DFT results

r2SCAN predicts that Sc2Pt3Si2 (Pbam) has an average volume per atom of 16.0 Å3/atom. Experimentally, it has a volume of 15.87 Å³/atom (298 K, diffraction).